Computed values

Formula & Space group & System & Method & Remark & Result & lab value \\
\hline
Co6 Sc3 Ti1 Zr2 & Cmmm & (001) biaxial strain, ε = -1.2% & r²SCAN & doubtful & unit cell dimension a 4.383 angstrom; b-axis lattice constant 13.15 angstrom; cell parameter along the c axis 6.362 angstrom; mass density 6.509 g/cm3; nearest-neighbor distance averaged over all atoms 2.656 angstrom; minimum distance from Ti to its nearest neighbors 2.627 angstrom & - \\
ordered Mg$_{0.25}$Cd$_{0.75}$B$_2$ & P6/mmm & - & vdW-DF-cx & doubtful: it includes the strain energy of another functional's geometry & mixing enthalpy with respect to P6/mmm MgB$_2$ and P6/mmm CdB$_2$ 9.860 meV atom⁻¹ & - \\
S2 Zr1 & R$\bar{3}$m & - & HSE06+D3(BJ) & without LO-TO splitting & ω$_{max}$(Γ) 372 cm^-1 & S2 Zr1 (1T trigonal (phase I), P-3m1): highest zone-centre phonon 332.7 cm⁻¹ (powder, Raman scattering) \\
Ba2InO3Br & P4/nmm & - & r²SCAN & - & min. optical phonon freq. at Γ (imag. as negative) 38.27 cm^-1; ⟨ε$_∞$⟩ 3.975; orientationally averaged refractive index in the long-wavelength limit 1.994 & - \\
CaSc2ZrO6 & R-3 & - & vdW-DF-cx+U+SOC & - & calculated direct band gap 4.359 eV & - \\
Mg2HfZrN4 & P2/m & - & PET-OMat-S (machine-learned potential) & - & atomic volume 11.5 Å³/atom & - \\
MoNi2Al & P63/mmc & - & SevenNet-0 (machine-learned potential) & - & Voigt–Reuss–Hill shear modulus 43.00 GPa; Hill Young's modulus E$_H$ 118.8 GPa; C$_{11}$ 221.5 GPa; C$_{12}$ 155.7 GPa; C$_{13}$ 119.9 GPa; C$_{33}$ 258.7 GPa & - \\
Al1 Ir1 Rh1 Zn1 & F$\bar{4}$3m & - & SevenNet-l3i5 (machine-learned potential) & without LO-TO splitting & ω$_{max}$(Γ) 266 cm^-1 & - \\
InAl4NAs4 & R3m & - & B1WC & - & calculated direct band gap 0.563 eV & - \\
Sb3 Si1 V2 & P$\bar{4}$m2 & cell parameters taken from Ti$_2$SiSb$_3$ & r²SCAN & - & nearest-neighbor distance averaged over all atoms 2.785 angstrom; avg. NN distance at the V site (9 neighbors) 2.868 angstrom & - \\
La2 Rh1 Te1 & R$\bar{3}$m & - & LDA & doubtful: it includes the strain energy of another functional's geometry & formation energy per atom -1.07 eV per atom & - \\
half-Heusler TiIrSb & F-43m & - & GGA-PBEsol & - & K$_0$ 173 GPa & - \\
C1 Ge3 Pb1 Si2 Sn1 & Cm & - & HISS & - & near-Fermi-level density of states (DOS, window half-width ≈ 0.2 eV) 0.021 states/eV per atom & - \\
cubic BAs & - & +1.6% uniaxial deformation along [110] & GGA-PBEsol & - & atomic volume 13.7 Å³/atom & unstrained BAs (F-43m): volume 13.63 Å³/atom (diffraction) \\
Ta2 V1 W3 & P4/mmm & cell parameters taken from TiTa$_2$W$_3$ & GGA-PBEsol & - & ρλ along the c-axis 7.472 10⁻¹⁶ Ω m² & - \\
Ge1 Mg2 O4 & Fddd & - & GGA-PBEsol & - & m$_e$* 0.33 m_e & - \\
Na6S2Se & I4/mmm & - & PET-OMat-S (machine-learned potential) & - & K$_0$ 24 GPa & - \\
Re1 Ta2 W2 & I4mm & - & r²SCAN & - & min. optical phonon freq. at Γ (imag. as negative) 105.1 cm^-1 & - \\
Pb5C4Ge & Cm & - & PET-OMAD-S (machine-learned potential) & - & Voigt–Reuss–Hill shear modulus 38.80 GPa; Hill Young's modulus E$_H$ 99.35 GPa; ν$_{VRH}$ 0.280; longitudinal sound velocity v$_l$ (polycrystalline) 3.678 km/s; transverse wave speed c$_T$ in a polycrystalline solid 2.032 km/s; Debye characteristic temperature from elastic data 246.6 K & - \\
Ag5 Ba1 & P6/mmm & - & r²SCAN & - & phonon-limited basal-plane resistivity at room temperature 36.21 μΩ cm; ρ$_{ph}$(300 K) along c 12.14 μΩ cm; λ$_e$-ph 0.535; mean free path of electrons at room temperature 7.421 nm & - \\
As1 B4 P2 Sb1 & Amm2 & - & GFN1-xTB (tight binding) & - & longitudinal sound velocity v$_l$ (polycrystalline) 7.967 km/s; transverse wave speed c$_T$ in a polycrystalline solid 4.922 km/s; Debye characteristic temperature from elastic data 681.2 K & - \\
ordered Mg$_{0.5}$Zn$_{0.5}$O & P$\bar{4}$m2 & (001) biaxial strain, ε = +2% & GGA-PBEsol & - & energy relative to the unstrained structure 2.541 meV atom⁻¹; average in-plane normal stress (+ tensile, − compressive) 1.711 GPa & - \\
Ag2 Cu2 In2 Ti1 Zr1 & P$\bar{4}$m2 & - & GGA-PBEsol & - & atomic volume 16.8 Å³/atom & - \\
Al2 S3 Se1 Zn1 & Cm & - & r²SCAN & - & avg. NN distance at the Al site (4 neighbors) 2.305 angstrom & - \\
AuGaS2 & P42/m & - & MN15-L & - & m$_e$* 1.67 m_e & - \\
CuAlTe2 & Pm & at 1.5 GPa & PET-OMAD-S+D3(BJ) (machine-learned potential) & doubtful; without LO-TO splitting & ω$_{max}$(Γ) 366 cm^-1 & - \\
Sr2AlNbO6 & I4/m & - & HSE & - & calculated band gap 4.59 eV & - \\
O4 Pb1 Pt1 & Cmmm & - & r²SCAN & - & mass density 10.25 g/cm3; nearest-neighbor distance averaged over all atoms 2.032 angstrom; unit cell dimension a 6.723 angstrom; b-axis lattice constant 6.824 angstrom; cell parameter along the c axis 3.293 angstrom; avg. NN distance at the Pb site (6 neighbors) 2.166 angstrom & - \\
As2 O7 Zn2 & C2/m & - & r²SCAN & without LO-TO splitting & ω$_{max}$(Γ) 985 cm^-1 & - \\
Ra1 S2 & C2/c & - & optB86b-vdW & doubtful & m$_e$* 0.52 m_e & - \\
Ge1 Hf2 O8 Sn1 & Cmm2 & - & r²SCAN & - & atomic volume 11.6 Å³/atom & - \\
Ce1 Na1 S2 & R$\bar{3}$m & - & SCAN0 & - & largest on-site spin moment 0.992 Bohr magnetons & - \\